Calculated properties

Within B1WC, zinc-blende HgTe (ε_biax = -3% in the (110) plane, all other strains zero) (remark: doubtful: the k-mesh, or the interpolation on it, may be too coarse) is found to have a theoretical minimum direct band gap of 0.346 eV. As measured, unstrained HgTe (F-43m) has a band gap of 0 eV (a semimetal, at an unstated temperature). Within PBEsol, Cr₅CsSe₈ (space group C2/m) (pressurized to 2 GPa) is found to have an average volume per atom of 20.5 Å³/atom. Co₆IrMo (space group P4/mmm) was studied in PBEsol+DMFT, where its max. long-lived d moment (PM state) equals 0.486 μ_B, its largest instantaneous d-shell moment m_inst equals 1.758 μ_B and its quasiparticle mass enhancement equals 1.597. Within AM05, MnCaO₂ (space group Pmmn) (pressurized to 2 GPa) is found to have a theoretical energy gap of 0.17 eV. Within LAK, Ce₂AsCl₂I (space group P4mm) (+1% strain applied along the [001] axis) is found to have an electronic DOS in a window of about ±0.2 eV centered on the Fermi energy of 1.686 states/eV per atom, a degree of spin polarisation around EF of 99.17 % and a largest on-site spin moment of 1.127 μ_B. Within MACE-MPA-0 (machine-learned potential), Ni3S (space group C2/m) is found to have a modulus of rigidity (Hill average) of 46.34 GPa, a VRH Young's modulus of 124.8 GPa, a ν_VRH of 0.346, a longitudinal wave speed cL in a polycrystal of 5.234 km s⁻¹, a speed of sound (shear waves, polycrystal) of 2.538 km s⁻¹ and a Debye temperature from elastic constants of 370.8 K. Within MS0, SnGa₃Co₄ (space group P4/mmm) (+0.75% strain applied along the [100] axis) is found to have an electronic DOS in a window of about ±0.2 eV centered on the Fermi energy of 0.450 states/eV per atom. Within PBEsol+DMFT, WMnSrO₆ (space group P312) is found to have a max. long-lived d moment (PM state) of 2.942 μ_B and a largest instantaneous d-shell moment m_inst of 3.143 μ_B. Within HISS+SOC, XeF₃ (space group P2₁/c) is found to have a theoretical energy gap of 5.01 eV. Ta2Ir5RuGe4 (space group I4/mmm) was studied in LDA, where its theoretical energy gap equals 0.00 eV. Within HSE06, BaSi2 (space group P4332) (-1.2% biaxial strain in the (001) plane) is found to have a theoretical minimum direct band gap of 0.366 eV, an E_strained − E_unstrained of 2.473 meV/atom and an average in-plane stress (σxx + σyy)/2 (tensile > 0) of -1.288 GPa. In the lab, BaSi2 (Pnma) shows a smallest direct gap of 1.39 eV (film, 500 nm, 295 K, direct absorption edge from photocurrent spectrum). Within rVV10, C10H10Cl2CdN6O2 (space group P-1) (+2.4% biaxial strain in the (001) plane, other dimensions held) (remark: doubtful) is found to have a reciprocal of the direction-averaged inverse hole effective mass of 2.756 m_e. CuYS₂ (space group C2/m) (keeping the YCuSe₂ lattice) was studied in r2SCAN, where its speed of sound (shear waves, polycrystal) equals 2.764 km s⁻¹ and its Debye temperature from elastic constants equals 318.0 K. Within r2SCAN, PbSe₂ (space group Pnma) is found to have a density ρ of 6.402 g/cm3, an average nearest-neighbour interatomic distance of 2.614 Å, a lattice constant a of 12.94 Å, a unit cell dimension b of 5.362 Å, a lattice parameter c of 5.460 Å and an average distance from the Se site to its first coordination shell of 2.900 Å. Within PBEsol, pyrite-type PbO₂ ((001)-plane biaxial strain: +1%) is found to have an average volume per atom of 13.1 Å³/atom. Experimentally, unstrained PbO2 (P42/mnm) has a volume of 13.88 Å³/atom (diffraction). ordered Ba₀.₇₅Ca₀.₂₅S (space group P4/mmm) was studied in PBEsol, where its lowest q = 0 optical phonon frequency ν_opt (minus sign if imaginary) equals 46.26 cm-1. Within HSE06, NpSi (space group P2₁/m) ((100)-plane biaxial strain: +4.5%) is found to have an electronic DOS in a window of about ±0.4 eV centered on the Fermi energy of 0.567 states/eV per atom and a largest on-site spin moment of 3.770 μ_B. Within PBEsol+DMFT, Pd₃Ni₄Co (space group Cmmm) is found to have a theoretical energy gap of 0.00 eV. NaGe₆ (space group Cmcm) was studied in r2SCAN, where its average volume per atom equals 22.3 Å³/atom. AlZn₇Sr₂ (space group P-4m2) was studied in PBEsol, where its theoretical energy gap equals 0.00 eV. Within LDA+U, K₂H₄CoS₂O₁₀ (space group P-1) is found to have an average volume per atom of 10.7 Å³/atom. Within DD-RSH-CAM, layered hexagonal MoMgN₂ (under +3% shear between [11-20] and [0001]) is found to have a strong-absorption onset (α = 10 μm⁻¹) of 2.899 eV, a power reflection coefficient at 589 nm of 31.16 %, a n(589 nm) of 3.527, an extinction coefficient k at 589 nm of 0.000, a n(193 nm) of 3.104 and an extinction coefficient k at 193 nm of 1.875. CaNi2O3 (space group Immm) was studied in PBEsol, where its magnetic moment equals 0.60 μ_B/atom. W2TiS5Te (space group Cm) (-1% biaxial strain in the (001) plane) was studied in HSE06+D3, where its theoretical energy gap equals 0.78 eV. Cd2TaN3 (space group C2/m) (+2.4% uniaxial strain along [100]) was studied in HSE06, where its theoretical energy gap equals 2.19 eV. Within PBEsol, Pd₂CoTi₃Ge₃ (space group Amm2) is found to have an average volume per atom of 14.6 Å³/atom. NaHSe (space group P21/m) was studied in PBE0, where its Debye temperature from elastic constants equals 198.1 K. Within PBEsol, RhPdBaGe₂ (space group F222) is found to have an average volume per atom of 21.1 Å³/atom. Pt₇Hf (space group Fm-3m) was studied in r2SCAN, where its electronic DOS in a window of about ±0.2 eV centered on the Fermi energy equals 0.975 states/eV per atom. WNbAgO₆ (space group P-42₁m) was studied in DD-r2SCANH, where its theoretical minimum direct band gap equals 4.134 eV and its median optical transition energy equals 7.868 eV. KCoF3 (space group P4/mmm) was studied in HSE06, where its largest on-site spin moment equals 2.776 μ_B. Experimentally, it has an ordered moment of 3.33 μB (powder, for Co, neutron diffraction). Ga₂AgCuTa₄ (space group Pm) was studied in PET-OMat-S (machine-learned potential) (remark: without LO-TO splitting), where its highest-frequency Γ mode without LO–TO splitting equals 197 cm-1.